According to r2SCAN, hexagonal PbZr₄C₂Se (space group P6̄m2, #187) has an a of 3.445 Å, a lattice constant c of 13.71 Å, a calculated density of 7.956 g/cm3 and a ⟨d_NN⟩ of 2.491 Å.

At the r2SCAN level, orthorhombic SnAg₂Te₃ (space group Cmc2₁, #36) shows an a of 13.63 Å, a lattice constant b of 7.873 Å, a lattice constant c of 7.512 Å, a calculated density of 5.908 g/cm3 and a ⟨d_NN⟩ of 2.766 Å.

At the r2SCAN level, tetragonal NiLaAs₂ (space group P4/nmm, #129) ((001) in-plane biaxial strain of +2%) shows an a of 4.094 Å, a lattice constant c of 9.886 Å, a calculated density of 6.964 g/cm3, a ⟨d_NN⟩ of 2.698 Å, a shortest La nearest-neighbour distance of 3.169 Å and a distance from La to its farthest first-shell neighbor of 3.250 Å.

At the HSE06+D3 level, C4H12Br4CuN2 (space group C2/c) (at 6 GPa) shows an a of 9.966 Å, a lattice constant b of 6.395 Å, a lattice constant c of 15.20 Å, a calculated density of 3.457 g/cm3, a ⟨d_NN⟩ of 1.345 Å and a shortest N nearest-neighbour distance of 1.030 Å.

At the r2SCAN level, orthorhombic Ni₁₄CoMn (space group Amm2, #38) (uniaxially strained by -1.2% along [010]) shows an a of 8.112 Å, a lattice constant b of 4.886 Å, a lattice constant c of 8.609 Å, a calculated density of 9.107 g/cm3, a ⟨d_NN⟩ of 2.439 Å and a shortest Co nearest-neighbour distance of 2.439 Å.

According to r2SCAN, CaAuAs (space group P-6m2) has an a of 4.362 Å, a lattice constant c of 4.148 Å, a calculated density of 7.580 g/cm3, a ⟨d_NN⟩ of 2.766 Å, a shortest Au nearest-neighbour distance of 2.518 Å and a distance from Au to its farthest first-shell neighbor of 2.518 Å.

According to PBEsol, orthorhombic Ti₂ZrBa₃O₉ (space group Amm2, #38) ((001) in-plane biaxial strain of +1%) has an a of 4.103 Å, a lattice constant b of 5.764 Å, a lattice constant c of 17.01 Å, a calculated density of 6.131 g/cm3, a ⟨d_NN⟩ of 2.146 Å and a shortest Ti nearest-neighbour distance of 1.930 Å.

Experimentally, C28H26N4S4 (P-1) has a = 5.27, b = 7.28, c = 18.461 Å (single crystal, 133 K, single-crystal X-ray diffraction, on the paper's own axes). According to r²SCAN+D3(BJ), triclinic C₂₈H₂₆N₄S₄ (space group P1̄, #2) (at a pressure of 4.5 GPa) has an a of 5.004 Å, a lattice constant b of 6.494 Å, a lattice constant c of 17.16 Å, a calculated density of 1.763 g/cm3, a ⟨d_NN⟩ of 1.195 Å and a shortest S nearest-neighbour distance of 1.719 Å.